Calculated properties

HISS predicts that NbAs (I41md) has a calculated VBM–CBM gap of 0.00 eV. In the lab, it shows a band gap of 0 eV (metallic, no gap). hybrid DFT (HSE06) predicts that Zr3Pt4Sb4 (I-42m, #121) has a calculated VBM–CBM gap of 1.42 eV. rSCAN predicts that LaCu2BiO2Te2 (Cmm2, #35) has a calculated VBM–CBM gap of 0.79 eV. MS-PBEl predicts that BaCa3O4 (Cmmm, #65) has a calculated VBM–CBM gap of 3.26 eV. DFT (r2SCAN) gives BAlSb2 (Cm, #8) a calculated VBM–CBM gap of 0.00 eV. hybrid DFT (HSE06) gives AgZn5 (P4/mmm, #123) a calculated VBM–CBM gap of 0.00 eV. r2SCAN+rVV10 gives Co3Ag6Sn2Bi (P3m1, #156) a calculated VBM–CBM gap of 0.00 eV. PBEsol+DMFT gives CrCo3 (I4/mmm, #139) ((001) in-plane biaxial strain of -0.5%) a calculated VBM–CBM gap of 0.00 eV. hybrid DFT (HSE06) gives Zn6Hg2S6TeSe (Imm2, #44) (ε_biax = +1.6% in the (001) plane, all other strains zero) a calculated VBM–CBM gap of 1.55 eV. DFT (r2SCAN) gives AgCu2Cl4 (P-42m, #111) (under an applied pressure of 4 GPa) a calculated VBM–CBM gap of 0.00 eV. hybrid DFT (HSE06) gives Ba3Bi4O9 (R32, #155) a calculated VBM–CBM gap of 2.30 eV. MS-PBEl predicts that V2MoAl (P42/mmc, #131) (-0.5% [110] uniaxial strain) has a calculated VBM–CBM gap of 0.00 eV.